DFT results

GGA-PBE predicts that WVSi₄ (P1̄, #2) has a calculated band-gap energy of 0.00 eV.
Measurements on bulk CoPt (phase not stated) find a band gap of 0 eV (metallic, no gap). LDA predicts that Bh CoPt (112̄0) (6.7 Å thick) has a calculated band-gap energy of 0.00 eV.
optB86b-vdW gives PdTa₂Se₅ (Cmcm, #63) a calculated band-gap energy of 0.00 eV.
GGA-PBEsol gives ordered Ta₀.₅Nb₀.₅P (110) (Pmm2, #25) (8.2 Å thick) a calculated band-gap energy of 0.00 eV.
rev-vdW-DF2 predicts that a sheet of SnGeS2Se2 has a calculated band-gap energy of 0.40 eV.
When bulk Ba3In2O6 (tetragonal, I4/mmm) is measured, the band gap is 2.8 eV (powder). vdW-DF2 gives the (101) surface of Ba3In2O6 (I4/mmm) (4.1 Å film) a calculated band-gap energy of 1.18 eV.
PW91 gives ordered Sn₀.₂₅Si₀.₅Ge₀.₂₅ (Fmm2, #42) a calculated band-gap energy of 0.00 eV.
HSE06@PBE predicts that Ga₂AlP₃ (112̄0) (P3m1, #156) (3.8 Å thick) has a calculated band-gap energy of 2.72 eV.